DFT results

alpha-cristobalite germanium oxide by SevenNet-l3i5 (machine-learned potential) -> incompressibility 19 GPa; vs measured: GeO2 (amorphous): bulk modulus 23.9 GPa
HfTiSi4 (space group Amm2) by SevenNet-0 (machine-learned potential) -> incompressibility 131 GPa
Zn₂SiO₄ (zinc orthosilicate) (space group I4̄2m) by PET-OMat-S (machine-learned potential) -> incompressibility 100 GPa
Ga2AlP2Sb (space group Imm2) by LDA -> incompressibility 76 GPa
L10 NiPt (space group P4/mmm) by BLYP -> incompressibility 206 GPa
zinc-blende GaSb (space group F-43m) by GGA-PBE -> incompressibility 45 GPa; vs measured: bulk modulus 56.35 GPa (zincblende, single crystal, 300 K)
Mg6 O12 Te1 W1 (space group R3̄) by SevenNet-l3i5 (machine-learned potential) -> incompressibility 123 GPa
Ga1 In1 Sb2 (space group Ima2) by PET-OMAD-S+D3(BJ) (machine-learned potential) -> incompressibility 50 GPa
Cu1 Ni1 Pt1 (space group P3m1) by MACE-MPA-0 (machine-learned potential) -> incompressibility 187 GPa
Ag1 Fe6 Pt1 (space group P4/mmm) by EAM (force field) -> incompressibility 125 GPa
Ag9 Au1 In1 Sn1 (space group P4mm) by PET-OMAD-S (machine-learned potential) -> incompressibility 105 GPa
PdCu5Sn2 (space group Pmm2) by PET-OMat-S (machine-learned potential) -> incompressibility 109 GPa
Ga1 N2 Sc1 (space group P4/mmm), in the ScInN₂ lattice by GGA-PBEsol -> incompressibility 112 GPa
wurtzite aluminum monophosphide by PET-OMat-S (machine-learned potential) -> incompressibility 83 GPa; vs measured: AlP (F-43m): bulk modulus 95 GPa
NbWO4 (space group Cmmm) by PET-MAD-S 1.6 (machine-learned potential) -> incompressibility 254 GPa
wurtzite gallium mononitride, in the AlN lattice by LDA -> incompressibility 301 GPa; vs measured: unstrained GaN (wurtzite, P63mc): bulk modulus 207 GPa (single crystal, X-ray diffraction)
B2 AlNi by SevenNet-l3i5 (machine-learned potential) -> incompressibility 163 GPa; vs measured: bulk modulus 158 GPa
Al2 B3 Sb5 (space group R3m) by PET-OMat-S (machine-learned potential) -> incompressibility 66 GPa
Pt1 Si1 Zr1 (space group F4̄3m) by GGA-PBEsol -> incompressibility 174 GPa
Al4 As7 In4 Sb1 (space group Pm) by MACE-MPA-0 (machine-learned potential) -> incompressibility 60 GPa
Ge3 Si7 (space group Cm) by SevenNet-l3i5 (machine-learned potential) -> incompressibility 84 GPa
TiNbSi2 (space group P4/mmm) by GGA-PBE -> incompressibility 133 GPa
Al1 Lu1 P2 (space group P3m1) by PET-OMAD-S (machine-learned potential) -> incompressibility 67 GPa
simple cubic Bi (space group Pm-3m), at 0.5 GPa by r²SCAN -> incompressibility 54 GPa; vs measured: Bi (R-3m) at ambient pressure: bulk modulus 33 GPa (298 K)
Al2 Ga3 In1 N6 (space group Cm) by PET-OMat-S (machine-learned potential) -> incompressibility 164 GPa
rock-salt TiN (space group Fm-3m) by LAK -> incompressibility 276 GPa; vs measured: bulk modulus 292 GPa
Co3 Pd1 (space group P3̄m1) by MEAM (force field) -> incompressibility 218 GPa
MgZnGe2O6 (space group R3) by SevenNet-0 (machine-learned potential) -> incompressibility 164 GPa
SiS2 (space group P3221) by GGA-PBEsol -> incompressibility 35 GPa
Hf1 N2 Zr1 (space group P4/mmm), in the HfTiN₂ lattice by GGA-PBE -> incompressibility 391 GPa
Pt1 Se4 Sn1 (space group P3̄m1), in the SnPtS₄ lattice by PBE+D3(BJ) -> incompressibility 87 GPa
Pt3 Sc1 (space group Pm3̄m), in the GdPt₃ lattice by GGA-PBEsol -> incompressibility 135 GPa